Q: What does LDA give for L21 ZrPd2Al?
A: The volume is 15.9 Å³/atom.

Q: What does PET-OMat-S (machine-learned potential) give for Sn2SiO4 [Fd-3m]?
A: The lowest optical phonon at the zone centre (negative if imaginary) is -122.6 cm⁻¹.

Task: estimate the PET-OMat-S (machine-learned potential) result for wurtzite aluminum nitride (-1% biaxial strain in the (0001) plane).
Answer: energy relative to the unstrained cell 3.123 meV/atom and mean in-plane stress, positive in tension -4.773 GPa

Task: estimate the HSE06@PBE result for InGaAlN3 [P3m1] (-2.4% biaxial strain in the (0001) plane, other dimensions held).
Answer: calculated smallest direct gap 2.014 eV

Q: What does r²SCAN give for cubic perovskite CsHgF3 (at 10 GPa)?
A: The mean electron effective mass is 0.35 m_e.

Task: estimate the LDA result for 3C-SiC [F-43m] (+2% uniaxial strain along [110], other dimensions held).
Answer: hole mass (harmonic mean over directions) 0.513 m_e, energy relative to the unstrained cell 6.472 meV/atom and uniaxial stress, positive in tension 10.10 GPa
When unstrained SiC (3C, F-43m) is measured, the hole mass is 0.45 m_e.

Q: What does r²SCAN give for hcp cadmium (+1.6% uniaxial strain along [0001], other dimensions held)?
A: The phonon-limited resistivity at 300 K is 18.6 μΩ cm.
In experiments on unstrained Cd (P63/mmc), the resistivity is 6.8 μΩ cm (polycrystal, 273 K, handbook value).

Q: What does LDA give for ordered MoSb0.5P0.5 [P-6m2, hexagonal]?
A: The formation energy is -0.20 eV/atom.

Task: estimate the PBEsol result for L21 ZrCu2In.
Answer: bulk modulus 133 GPa

Task: estimate the PBE result for wurtzite AlP [P63mc].
Answer: volume 20.9 Å³/atom

Task: estimate the PBE result for cubic Laves phase SrRh2.
Answer: volume 19.4 Å³/atom

Q: What does PET-OMAD-S (machine-learned potential) give for ordered Sc0.5In0.5N [P-4m2, tetragonal] (+2% biaxial strain in the (001) plane)?
A: The energy relative to the unstrained cell is 4.759 meV/atom and the mean in-plane stress, positive in tension is 2.489 GPa.

Q: What does HSE06@PBE give for ordered Cd0.5Zn0.5Se [P-4m2, tetragonal] (-3% uniaxial strain along [001], other dimensions held)?
A: The calculated smallest direct gap is 1.864 eV.
In experiments on unstrained Cd0.5Zn0.5Se (alloy, F-43m), the band gap is 2.1 eV (experimental value quoted from Adachi's 2009 compilation).

Q: What does SevenNet-0 (machine-learned potential) give for ordered W0.6Mo0.4 [I4/mmm, tetragonal]?
A: The formation energy is -0.01 eV/atom.

Task: estimate the PET-OMat-S (machine-learned potential) result for ordered W0.5Mo2.5Pt [P-4m2, tetragonal].
Answer: volume 15.7 Å³/atom

Q: What does SevenNet-l3i5 (machine-learned potential) give for Hf2TaC2N [P-3m1, trigonal] (remark: without LO-TO splitting)?
A: The highest zone-center phonon frequency is 605 cm-1.

Q: What does LDA give for GaBAs2 [P-4m2, tetragonal] (+2.4% biaxial strain in the (001) plane, other dimensions held)?
A: The energy relative to the unstrained cell is 13.83 meV/atom and the mean in-plane stress, positive in tension is 5.051 GPa.

Q: What does r²SCAN give for CrB-type calcium monosilicide (at 4 GPa)?
A: The volume is 22.3 Å³/atom.
Experimentally, CaSi (Cmcm) at ambient pressure has a volume of 24.22 Å³/atom (diffraction).

Q: What does PBEsol give for RhPt3 [Pm-3m, cubic]?
A: The bulk modulus is 291 GPa.

Q: What does PET-OMAD-S (machine-learned potential) give for Nb3Mo [Fm-3m, cubic]?
A: The formation energy is -0.05 eV/atom.

Task: estimate the PET-OMAD-S (machine-learned potential) result for In2PN [R3m, rhombohedral].
Answer: volume 20.2 Å³/atom

Task: estimate the r²SCAN result for α-lithium oxide.
Answer: volume 7.9 Å³/atom
Measurements on Li2O (Fm-3m) find a volume of 8.18 Å³/atom (diffraction).

Task: estimate the PET-OMAD-S (machine-learned potential) result for L12 Ag3Au.
Answer: transverse speed of sound in a polycrystal 1.790 km/s and elastic Debye temperature 234.6 K

Q: What does LDA give for ordered Mg0.5Zn0.5O [P3m1, trigonal]?
A: The lowest optical phonon at the zone centre (negative if imaginary) is 130.8 cm⁻¹.